Crystal & Symmetry & System & measured & Theory & Remark & Result \\
\hline
KSbSe₂ & P2/c, monoclinic & -3% biaxial strain in the (100) plane & unstrained KSbSe2 (P-1): volume 30.48 Å³/atom (diffraction) & DFT-PBE & - & cell volume per atom 33.3 Å³ per atom \\
Li₇TaS₆ & R3, rhombohedral & - & - & DFT (LDA) & doubtful & electron band mass 0.66 m_0 \\
La₂SSe₂ & P-6m2, hexagonal & -1.5% biaxial strain in the (10-10) plane, other dimensions held & - & PBE+D4 & - & calculated smallest direct gap 1.397 eV \\
ordered Si₀.₅Ge₀.₅ & P6₃mc, hexagonal & -1.5% biaxial strain in the (0001) plane & Si0.5Ge0.5 (diamond-type random alloy, Fd-3m): highest zone-centre phonon 490 cm⁻¹ (film, 300 K, Raman scattering) & DFT-PBEsol & without LO-TO splitting & highest phonon wavenumber at q = 0 (without LO–TO splitting) 498 cm-1 \\
TiVMnRu & P4mm & - & - & DFT-PBEsol & - & DOS near EF (about ±0.2 eV) 0.302 states/eV per atom; Fermi-surface average of vF 4.279 10⁵ m/s \\
RbVCl3 & P63/mmc & +2.25% biaxial strain in the (0001) plane & unstrained RbVCl3 (P63/mmc): ordered moment 2.31 μB (for V, neutron diffraction) & DFT-PBEsol & - & maximum local spin moment 2.493 μ_B \\
MgFeO₂ & Pmmm, orthorhombic & - & - & DFT-PBE & - & maximum local spin moment 3.405 μ_B \\
Hf₂VC₃ & P-3m1, trigonal & - & - & DFT-PBEsol & - & calculated electronic band gap 0.00 eV \\
ZB GaAs & - & - & band gap 1.42 eV (zincblende, 300 K, spectroscopic ellipsometry) & AM05 & - & calculated smallest direct gap 0.457 eV \\
Pb₃SnTi₂O₉ & Cmmm, orthorhombic & - & - & MACE-MPA-0 (machine-learned potential) & without LO-TO splitting & highest phonon wavenumber at q = 0 (without LO–TO splitting) 769 cm-1 \\
ScB₇N₈ & Imm2, orthorhombic & - & - & rev-vdW-DF2 & - & cell volume per atom 9.6 Å³ per atom \\
AlB2P2As & Imm2 & -3% uniaxial strain along [010] & - & DFT-PBEsol & - & strain energy Es 10.22 meV atom⁻¹; longitudinal stress in uniaxial tension (+) or compression (−) -7.416 GPa \\
Ta₃WS₈ & Imm2, orthorhombic & - & - & PBE+D3(BJ) & - & a 3.269 Å; length of lattice vector b 23.48 Å; c lattice constant 5.664 Å; density ρ 7.512 g/cm3; ⟨dNN⟩ 2.444 Å; minimum first-shell distance around S 2.421 Å \\
TiN & P63/mmc & +1% uniaxial strain along [11-20] & - & DFT-PBEsol & - & DOS near EF (about ±0.2 eV) 0.558 states/eV per atom; strain energy Es 1.264 meV atom⁻¹; longitudinal stress in uniaxial tension (+) or compression (−) 4.562 GPa \\
ordered Sr₀.₅Ca₀.₅RuO₃ & I-42m, tetragonal & -2.4% biaxial strain in the (001) plane & - & DFT-PBE & - & magnetic moment per atom 0.38 μB per atom \\
zinc-blende CuI & - & +2% biaxial strain in the (111) plane & unstrained CuI (F-43m): density 5.63 g/cm³ (298 K); unstrained CuI (marshite, sphalerite type, F-43m): a = 6.051 Å (299 K, X-ray diffraction) & DFT-PBE & - & a 6.163 Å; density ρ 5.409 g/cm3; ⟨dNN⟩ 2.656 Å; minimum first-shell distance around I 2.656 Å; longest I–neighbour distance in the first coordination sphere 2.673 Å; ε⊥ (normal to the (111) plane) -1.423 % \\
ordered ScIn₀.₅Ga₀.₅O₃ & P-3m1, trigonal & -1% biaxial strain in the (0001) plane & - & DFT-PBEsol & - & cell volume per atom 12.0 Å³ per atom \\
PbHgSeTe & P4/mmm & at 4 GPa & - & DFT-PBE & - & DOS near EF (about ±0.2 eV) 0.236 states/eV per atom; Fermi-surface average of vF 7.505 10⁵ m/s \\
SrInSn & P63/mmc & - & - & vdW-DF-C09 & - & ΔHf -0.62 eV atom⁻¹ \\
La2FeAlO6 & R-3 & - & - & hybrid DFT (HSE06) & not the ground state & magnetic moment per atom 0.50 μB per atom \\
Bi4S3Te3 & - & sheet, +1% uniaxial strain in its plane, at right angles to a shortest lattice vector & - & DFT-PBE & doubtful & electron affinity (EA) 4.31 eV \\
VS₂ & - & free-standing 2D crystal, +1.5% uniaxial strain in its plane, at right angles to a shortest lattice vector & - & DFT (LDA) & - & lowest zone-center optical phonon frequency (negative if imaginary) 250.3 cm-1 \\
NbMo & Pm-3m, cubic & - & - & vdW-DF-cx & - & incompressibility 235 GPa \\
TlGaPAs & Pmm2, orthorhombic & -1% uniaxial strain along [001] & - & DFT (LDA) & without LO-TO splitting & highest phonon wavenumber at q = 0 (without LO–TO splitting) 331 cm-1 \\
Ag₂HfMoF₁₂ & Cmmm, orthorhombic & - & - & hybrid DFT (HSE06) & doubtful: the step to a band edge, which was taken from another method's bands, may not hold here & calculated electronic band gap 0.76 eV \\
wurtzite GaN & P6₃mc, hexagonal & - & band gap 3.39 eV (300 K) & GW (G₀W₀@PBE) & - & calculated smallest direct gap 3.126 eV \\
GeF₂ & Pnma, orthorhombic & -0.75% biaxial strain in the (001) plane & - & DFT (LDA) & doubtful & hole effective mass (harmonic mean over directions) 6.914 m_0 \\
YCo5 & P6/mmm & +2.25% biaxial strain in the (0001) plane, other dimensions held & unstrained YCo5 (P6/mmm): saturation moment per atom 1.32 μB (0 K) & DFT-PBE & - & magnetic moment per atom 1.19 μB per atom \\
HfZrSiN₃ & P3m1, trigonal & - & - & DFT-PBE & - & DOS near EF (about ±0.2 eV) 0.335 states/eV per atom \\
ordered Zr₀.₂₅Hf₀.₅Ti₀.₂₅S₂ & C222, orthorhombic & +3% uniaxial strain along [001] & - & PET-OMAD-S (machine-learned potential) & - & strain energy Es 5.388 meV atom⁻¹; longitudinal stress in uniaxial tension (+) or compression (−) 2.675 GPa \\
MnPO₄ & Cmcm, orthorhombic & +1% biaxial strain in the (001) plane & - & SevenNet-0 (machine-learned potential) & - & strain energy Es 1.211 meV atom⁻¹; mean biaxial stress (tension positive) 1.683 GPa \\
GeAs₂S₂Te₂ & Imm2, orthorhombic & - & - & DFT (LDA) & doubtful: it includes the strain energy of another functional's geometry & ΔHf -0.01 eV atom⁻¹ \\